First-principles data

## titania-II
DFT (PBE) results
energy of formation: -3.03 eV/atom
experiment: TiO2 (P42/mnm): formation enthalpy -943.9 kJ/mol (298 K, CODATA review of thermochemical data)